First-principles data

Crystal & Symmetry & Case & Theory & Remark & Result & observed \\
\hline
Li$_2$CdGeS$_4$ & Pmn2$_1$, No. 31 & - & PBE0 & - & computed smallest direct gap 4.229 eV & band gap = 3.1 eV \\
Au3InGe4 & P-3m1 & - & PET-MAD-S 1.6 (machine-learned potential) & - & B$_0$ 66 GPa & - \\
Rh3Pb2S2 & R-3m & +1% biaxial strain in the (0001) plane & MACE-MPA-0 (machine-learned potential) & - & ΔE vs. the undeformed cell 1.939 meV atom⁻¹; mean in-plane normal stress in the tension-positive convention 1.552 GPa & - \\
ordered Mg$_{0.25}$Zn$_{0.75}$O & Amm2, No. 38 & (010) plane strained biaxially by -3.6%, remaining dimensions unchanged & PBE0@PBE & - & computed bandgap energy 4.01 eV & Mg0.25Zn0.75O (alloy, wurtzite, P63mc): band gap = 3.8 eV (film, 300 K, optical absorption) \\
WZ GaAs & - & under biaxial strain of -2% in the (10$\bar{1}$0) plane & GFN1-xTB (tight binding) & - & ΔE vs. the undeformed cell 6.930 meV atom⁻¹; mean in-plane normal stress in the tension-positive convention -2.371 GPa & - \\
ordered Mg$_{0.25}$Zn$_{0.75}$Sn$_{0.5}$Si$_{0.5}$N$_2$ & C2, No. 5 & +2.4% uniaxial strain parallel to [100] & HSE06@PBE & - & computed bandgap energy 2.60 eV & - \\
MgCd$_2$Te$_3$ & P3m1, No. 156 & under biaxial strain of -1% in the (0001) plane & GGA-PBEsol & - & ΔE vs. the undeformed cell 1.659 meV atom⁻¹; mean in-plane normal stress in the tension-positive convention -0.714 GPa & - \\
Ba2AgSb & Fm-3m & -1% biaxial strain in the (110) plane & GGA-PBE & without LO-TO splitting & maximum zone-center phonon frequency (no LO-TO splitting) 93 cm^-1 & - \\
monoclinic ZrO2 & P21/c & +1.5% biaxial strain in the (001) plane & GGA-PBE & - & computed smallest direct gap 3.597 eV & unstrained ZrO2 (monoclinic, P21/c): smallest direct gap = 5.3 eV (electron energy loss spectroscopy) \\
La$_2$ScTiO$_6$ & I4/m, No. 87 & - & HSE06+D3(BJ)-ATM & - & largest atomic spin magnetic moment 0.552 μ_B & - \\
antifluorite Mg$_2$Ge & - & - & HSE & - & computed smallest direct gap 1.772 eV & smallest direct gap = 1.64 eV \\
GaN & - & - & GGA-PBE & - & mean atomic volume 11.9 A^3/atom & volume = 11.52 Å³/atom (diffraction) \\
Pb$_4$SnS$_4$Te & R3m, No. 160 & +4.5% uniaxial strain parallel to [010] & HSE03 & doubtful: the gap is so narrow that the bands may be crossed or inverted & computed smallest direct gap 0.431 eV & - \\
TiSiO$_4$ & P$\bar{6}$m2, No. 187 & - & DFT-LDA & - & mean atomic volume 20.1 A^3/atom & - \\
TiMo & R-3m & - & r²SCAN & doubtful: it includes the strain energy of another functional's geometry & ΔH$_f$ 0.23 eV atom⁻¹ & - \\
WMo$_2$AlN$_4$ & Cm, No. 8 & under biaxial strain of +2.25% in the (001) plane & GGA-PBE & - & maximum distance from Mo to its first-shell neighbors 2.141 Å; out-of-plane strain normal to (001) -1.406 % & - \\
Si$_7$C & P$\bar{4}$3m, No. 215 & - & DFT-LDA & doubtful & average DOS within approximately ±0.2 eV of the Fermi level 0.048 states/eV per atom & - \\
Ba8Sb4OH2 & I4/mmm & -1.2% biaxial strain in the (001) plane & GGA-PBEsol & - & out-of-plane strain normal to (001) 0.593 % & - \\
In3Ga4AlTe8 & P3m1 & - & r2SCAN+D3(BJ) & doubtful: it includes the strain energy of another functional's geometry & ΔH$_f$ -0.42 eV atom⁻¹ & - \\
CoPtNi$_2$Si$_4$ & Pm, No. 6 & under biaxial strain of +2% in the (010) plane & GFN1-xTB (tight binding) & doubtful: it relaxed to a cell whose proportions differ from the given one's by over 8% & mean atomic volume 14.1 A^3/atom & - \\
Al3P2As & P3m1 & - & GGA-PBE & - & a 3.945 Å; c-axis lattice parameter 9.667 Å; density 2.776 g/cc; mean nearest-neighbor separation 2.399 Å; shortest P nearest-neighbour distance 2.385 Å; maximum distance from P to its first-shell neighbors 2.405 Å & - \\
VPtSi & F-43m & - & GGA-PBEsol & - & average DOS within approximately ±0.2 eV of the Fermi level 0.803 states/eV per atom; mean Fermi speed 1.571 10⁵ m/s; spin polarization ratio near the Fermi energy 95.41 %; largest atomic spin magnetic moment 0.975 μ_B & - \\
InScO$_3$ & P3m1, No. 156 & under biaxial strain of +2.4% in the (11$\bar{2}$0) plane & DFT-LDA & doubtful & m$_h$* (harmonic average over directions) 1.229 m₀ & - \\
Ge$_2$Ti$_2$Te$_5$ & P$\bar{3}$m1, No. 164 & +1% uniaxial strain parallel to [11$\bar{2}$0] & rev-vdW-DF2 & - & mean atomic volume 25.9 A^3/atom & - \\